r2SCAN+D3(BJ)-ATM gives Sc3Ir2Sn (P4/mmm) a volume per atom of 18.6 A^3/atom.
HSEsol predicts that an ultrathin sheet of NbW2S4Te2 (Cm) (2-layer) has a density of states within about 0.2 eV of the Fermi energy of 0.264 states/eV per atom.
BEEF-vdW predicts that a thin (010)-oriented layer of PbO2 (film thickness ~15 Å) has a valence band maximum below the vacuum level of 7.62 eV.
r2SCAN meta-GGA predicts that the (100) surface of RhAgTe4 (P2/m) (5.1 Å film) has a γ_surf of 0.36 J m-2.
BEEF-vdW gives the (001) facet of GeSi5 (P21/m) (9.5-Å-thick slab passivated with hydrogen) (remark: doubtful: it includes the strain energy of another functional's geometry) a γ (relative to bulk and molecular H2) of 0.233 J m-2.
r2SCAN+D3(BJ) gives an ultrathin sheet of InS (R-3m) (3-layer) a me* of 0.22 m_e.
HSE06 hybrid DFT gives the (110) facet of half-Heusler NbCoGe (t_film = 10.0 Å) a theoretical band gap Eg of 0.31 eV.
GGA-PBEsol gives a Sn atom occupying a Sb lattice site in Li3SbS4 (I-42m) (sublattice concentration 1/8) a substitution energy E_sub of 0.58 eV.
r2SCAN meta-GGA gives the (100) facet of CoPdNi (C2/m) (t_film = 21.3 Å) a γ_surf of 1.90 J m-2.
OFR2 predicts that Li substituting for Cu (site 6 of 7) in Pt5Cu7 (P3m1) (4.76% Li) has a density of states within about 0.4 eV of the Fermi energy of 0.519 states/eV per atom.
HSE06 hybrid DFT predicts that PbHg3Te4 (P-43m) (remark: doubtful) has a theoretical largest spacing between adjacent energy levels near the Fermi level of 0.504 eV and a theoretical E_LUMO − E_HOMO of 0.504 eV.
vdW-DF-cx predicts that AgF2 (I4/mcm) has a volume per atom of 14.0 A^3/atom. In experiments on AgF2 (Pbca), the volume is 13.80 Å³/atom (diffraction).
DD-r2SCANH gives a neutral In-site vacancy in Cs2InF5 (P4/mmm) (32-atom host supercell) (remark: doubtful) a theoretical largest spacing between adjacent energy levels near the Fermi level of 3.415 eV.
r2SCAN+SOC predicts that a Hf atom occupying a Ta lattice site in TaB (Cmcm) (sublattice concentration 1/14) (remark: doubtful: it includes the strain energy of another functional's geometry) has a substitution energy E_sub of 0.05 eV.
r2SCAN meta-GGA predicts that neutral Mo on the Ta site (site 2 of 2) in Ta3Mo5 (Cmmm) (32-atom host supercell) has a density of states within about 0.4 eV of the Fermi energy of 0.522 states/eV per atom.
HSE06 hybrid DFT predicts that the (100) surface of HfMo2Ga2 (P4/mbm) (10.3 Å film) has a density of states within about 0.2 eV of the Fermi energy of 0.492 states/eV per atom.